Calculated properties

Calculations on Ge5Sn (space group P3m1) with MS2 yield an average DOS within approximately ±0.2 eV of the Fermi level of 0.033 states/eV per atom. With DFT (PBEsol), we obtain for cubic titanium disilicide (space group Fm-3m, cubic) an average volume per atom of 16.9 A^3/atom. When TiSi2 (Fddd) is measured, the volume is 14.14 Å³/atom (diffraction). With DFT (PBEsol), we obtain for rhombohedral ordered Sc0.4Ga0.4Al0.2N (space group R3m, rhombohedral) a D_calc of 5.464 g cm⁻³, a mean nearest-neighbor separation of 2.129 Å, a lattice parameter a of 3.057 Å, a lattice constant c of 36.76 Å and a mean distance d_avg of the 6 nearest atoms from the Ga site of 2.134 Å. With DFT (PBE), we obtain for cubic mercuric telluride (space group F-43m, cubic) (-0.8% uniaxial strain along [110]) a lowest zone-center optical phonon frequency (negative if imaginary) of 96.93 cm^-1. With DFT (PBEsol), we obtain for hexagonal Fe2AsBr (space group P-6m2, hexagonal) (spins alternating (10-10) planes) a D_calc of 6.366 g cm⁻³ and a mean nearest-neighbor separation of 2.410 Å. With DFT (PBEsol), we obtain for rhombohedral AgCuNiSn (space group R3m, rhombohedral) an average volume per atom of 14.8 A^3/atom. With DFT (PBE), we obtain for monoclinic MgCo2Sn2S2 (space group C2/m, monoclinic) (-1.5% biaxial strain in the (001) plane) an average volume per atom of 17.4 A^3/atom. Calculations on rhombohedral Na2NbNO6 (space group R32, rhombohedral) (at 7.5 GPa) with DFT (PBEsol) yield a theoretical band gap of 1.31 eV. Calculations on tetragonal Nb2W2CN (space group P4mm, tetragonal) with PET-OMat-S (machine-learned potential) yield a Hill shear modulus of 140.1 GPa, a Hill Young's modulus EH of 360.6 GPa, an elastic stiffness constant C11 of 415.6 GPa, an elastic stiffness constant C12 of 198.3 GPa, an elastic stiffness constant C13 of 193.3 GPa and an elastic stiffness constant C33 of 552.9 GPa. Calculations on tetragonal RbLaSn2S6 (space group P4/mmm, tetragonal) with SevenNet-l3i5 (machine-learned potential) yield a Hill shear modulus of 22.74 GPa, a Hill Young's modulus EH of 59.97 GPa, an elastic stiffness constant C11 of 82.92 GPa, an elastic stiffness constant C12 of 40.90 GPa, an elastic stiffness constant C13 of 32.82 GPa and an elastic stiffness constant C33 of 119.7 GPa. With DFT (PBE), we obtain for orthorhombic Fe2Co3Pt (space group Cmmm, orthorhombic) (-3% biaxial strain in the (001) plane) an average DOS within approximately ±0.2 eV of the Fermi level of 0.942 states/eV per atom, a spin polarization around the Fermi energy of -66.36 %, a maximum site-projected spin moment of 2.809 Bohr magnetons, an energy difference ΔE with respect to the unstrained lattice of 4.709 meV/atom and a mean in-plane stress σ∥ (positive = tensile) of 0.166 GPa. Calculations on Fe2Pt3Pd3 (space group P4mm) (on the lattice of Fe2Pt3Ni3) with DFT (PBEsol) yield a net spin moment of 1.00 Bohr magnetons per atom.